compound  symmetry  system  method  remark  result  measured
LaRhGe  P2_13, No. 198  -  r2SCAN  -  ΔE_f -0.96 eV/atom  -
NaTcSiO6  F-43m  -  HSE06  -  calculated E_g^dir 1.17 eV  -
YAlGeO5  Pbam, No. 55  -  r2SCAN  -  volume per atom 10.6 A^3/atom  -
SrPdSi3  I4mm  -  linear response in PBEsol  -  electron-phonon coupling constant λ 0.48  -
NaMgBO3  C2/c, No. 15  -  r2SCAN  without LO-TO splitting  ω_max(Γ) 1268 cm-1  -
LiSc2Tc  Fm-3m, No. 225  -  PBEsol  -  λ × mean-squared phonon energy 127 meV²; Allen–Dynes logarithmic average frequency 16.0 meV  -
K3NbO4  Pmn2_1, No. 31  -  G0W0 from r2SCAN  -  smallest direct quasiparticle gap from G0W0 on top of r2SCAN 6.33 eV; r2SCAN-based G0W0 direct–fundamental gap difference 0.03 eV  -
CsVWO6  C2, No. 5  -  r2SCAN  without LO-TO splitting  ω_max(Γ) 972 cm-1  -
TaW2SbS6  C2/m  no spin  optB86b-vdW  -  ΔE_f -0.85 eV/atom  -
Li3Al2Nb3O12  R3, No. 146  -  a learned potential, on a structure that the potential relaxed and DFT didn't  -  mean atomic volume of the structure optimised with a machine-learned potential and not with DFT 9.87 A^3/atom; E_f (MLIP energy and geometry, not DFT-relaxed) -2.923 eV/atom; MLIP energy above competing phases (MLIP-relaxed structure, no DFT relaxation) 52 meV/atom  -
TiGa3  I4/mmm, No. 139  -  r2SCAN  -  phonon contribution to the resistivity at room temperature along the best-conducting axis 10.32 μΩ cm; maximum-to-minimum directional resistivity ratio 2.46; phonon-limited resistivity at 77 K from the Ziman formula (r2SCAN) 1.64 μΩ cm; temperature coefficient of the phonon-limited resistivity at room temperature in r2SCAN 0.375 % per K; Drude relaxation time at room temperature (r2SCAN) 20.4 fs; unscreened plasma frequency ω_p from the r²SCAN functional 4.31 eV  -
CsBrF6 (cesium hexafluorobromate)  R-3, No. 148  -  r2SCAN, of the electrons alone, at long wavelengths  -  refraction index 1.541; Δn 0.019  -
Na3BN2  P42/mnm  -  r2SCAN  -  optical permittivity ε_opt 3.15; wavenumber of the softest optical phonon 59 cm-1; highest Γ-point phonon frequency including LO–TO splitting 1710 cm-1; dielectric factor 1/ε∞ − 1/ε0 in the Fröhlich coupling 0.233  -
MnS2 (manganese disulfide)  Pnnm, No. 58  -  r2SCAN+rVV10  -  magnetization M 0.00 Bohr magnetons per atom  -
Hg5O2  P-1, No. 2  -  rev-vdW-DF2  -  volume per atom 20.5 A^3/atom  -
Pb2MoO5 (dilead molybdate)  C2/m, No. 12  -  r2SCAN  -  ΔE_f -1.80 eV/atom  formation enthalpy -1274 kJ/mol (298.15 K, solution calorimetry)
CaPtIn2  Cmcm, No. 63  -  r2SCAN  -  planar-surface α_s 41 %; −Re(ε)/Im(ε) at a wavelength of 532 nm 0.00; optical reflectivity at a wavelength of 532 nm 48 %; visible light transmittance of a film 10 nm thick 29 %; polarization contrast in reflectance at 532 nm 10 points  -
NaScTi2O6  R3  -  HSE06  -  calculated E_g^dir 5.03 eV; crystal density 3.97 g/cm^3; formation energy with respect to competing phases 28 meV/atom  -
Mg3Zn  Cmcm, No. 63  -  r2SCAN, for the best-conducting or the mean polarisation  -  lowest plasmon energy (best-conducting or mean polarization) 11.54 eV  -
InSnSeBr  Pmn21  -  r2SCAN  -  hole effective mass in the heaviest direction 4.96 m_e; energy separation to the next band at the valence band maximum 0.16 eV; minimum interband spacing to the next-higher band over near-edge electron states 0.73 eV; minimum energy spacing between the highest and second-highest valence bands near the band edge 0.00 eV  -
Ra2AuTl  Amm2, No. 38  -  anisotropic Eliashberg theory in PBEsol  -  superconducting transition temperature from anisotropic Eliashberg theory 0.2 K  -
SbTe  Fm-3m, No. 225  -  r2SCAN+rVV10  -  volume per atom 30.8 A^3/atom  -
Ca2C  Pnma, No. 62  -  r2SCAN  -  crystal density 2.68 g/cm^3; formation energy with respect to competing phases 425 meV/atom; cohesive energy (E_coh) 3.66 eV/atom  -
Rb2GeI2Br2  Fmm2, No. 42  gap: HSE06, wavelength: 589, thickness: 500  an independent-particle absorption spectrum (r2SCAN+rVV10, shifted to HSE06's gap)  -  calculated absorption onset relative to the band gap 0.01 eV; refractive index at 589 nm 2.34; birefringence value (Δn) at λ = 589 nm 0.147  -
LiCuHfSe3  Cmc2_1, No. 36  -  r2SCAN  -  minimum directional electron effective mass 0.29 m_e; heaviest principal electron mass 2.67 m_e; electron density-of-states effective mass 1.28 m_e; vertical energy gap from the conduction band edge to the next band up 0.28 eV; minimum interband spacing to the next-higher band over near-edge electron states 0.00 eV; hole effective mass in the lightest direction 0.63 m_e  -
Li2IrF  R-3m, No. 166  -  phonons alone in PBEsol, at 300 K  -  electron λ_mfp(300 K) 10.8 nm  -
In2Se2S  I41md  -  r2SCAN  -  magnetization M 0.00 Bohr magnetons per atom  -
PaOS  P4/nmm  -  r2SCAN  -  magnetization M 0.00 Bohr magnetons per atom  -
Li2CuAl  R-3m  -  isotropic Eliashberg theory in PBEsol  -  isotropic Eliashberg T_c 0.0 K  -
Cs2Hg3Se4  C222, No. 21  -  r2SCAN+rVV10  -  electron band mass 0.18 m_e  -
Ca3Au4Zn2Ga5  Immm, No. 71  -  r2SCAN  -  magnetization M 0.00 Bohr magnetons per atom  -
Rb2IrAs2  Amm2, No. 38  -  r2SCAN  -  magnetization M 0.00 Bohr magnetons per atom  -